Computed values

formula, symmetry, system, experimental value, functional, remark, result
rhombohedral AgCrS2, No. 160, "uniaxial [0001] strain of +2%, laterally clamped", "unstrained AgCrS2 (R3m): ordered moment 2.66 μB (for Cr, 1.5 K, neutron powder diffraction)", PBE+U, -, largest spin moment on one atom 3.137 μB
tetragonal TiNbO4, No. 119, -, -, HSE03, -, largest spin moment on one atom 0.478 μB
rhombohedral FeBr3, No. 148, +1.2% biaxial strain parallel to (0001), "unstrained FeBr3 (R-3): ordered moment 4.9 μB (single crystal, for Fe, 4.8 K, single-crystal neutron diffraction)", rVV10, -, "largest spin moment on one atom 3.599 μB; energy relative to the unstrained cell 1.249 meV/atom; mean in-plane stress, positive in tension 0.587 GPa"
monoclinic NaFeO2, No. 12, -0.75% biaxial strain parallel to (001), "unstrained NaFeO2 (β, Pna21): ordered moment 4.2 μB (for Fe, 290 K)", PBE, -, "largest spin moment on one atom 3.774 μB; energy relative to the unstrained cell 1.194 meV/atom; mean in-plane stress, positive in tension -2.067 GPa"
tetragonal NaYNi2F8, No. 97, -, -, PBE+U, -, largest spin moment on one atom 1.840 μB
orthorhombic BaV2B2O7, No. 63, -, -, PBE+U, -, largest spin moment on one atom 1.850 μB
BaCrO2, P4/mmm, -2% biaxial strain in the (001) plane, -, PBEsol, -, largest spin moment on one atom 2.816 μB
SbFeO2F2, C2/c, +1% biaxial strain in the (100) plane, -, LDA, -, largest spin moment on one atom 4.113 μB
orthorhombic MgFeF4, No. 65, under uniaxial strain of -2.25% in the [001] direction, -, rSCAN, -, "largest spin moment on one atom 3.727 μB; uniaxial stress, positive in tension -2.847 GPa"
orthorhombic WOsFeB2, No. 58, -, -, PBE, -, largest spin moment on one atom 1.130 μB
rhombohedral TiFeO3, No. 161, +0.75% biaxial strain parallel to (0001), "unstrained TiFeO3 (ilmenite, R-3): ordered moment 4 μB (for Fe)", PBEsol, -, "largest spin moment on one atom 3.601 μB; energy relative to the unstrained cell 1.051 meV/atom; mean in-plane stress, positive in tension 2.432 GPa"
CdCr2Se4 spinel, -, under uniaxial strain of -1% in the [111] direction, -, WC, -, largest spin moment on one atom 3.232 μB
CoSBr, Pmmn, -, -, r2SCAN, -, largest spin moment on one atom 0.000 μB
rhombohedral ScBi2FeO6, No. 146, under uniaxial strain of +0.75% in the [0001] direction, -, PBEsol, not the ground state, "largest spin moment on one atom 3.682 μB; energy relative to the unstrained cell 0.260 meV/atom; uniaxial stress, positive in tension 0.864 GPa"
monoclinic SrMnSi2O6, No. 15, -, -, r2SCAN, -, largest spin moment on one atom 4.570 μB
hexagonal CrPtAs, No. 189, -, -, r2SCAN, -, largest spin moment on one atom 3.385 μB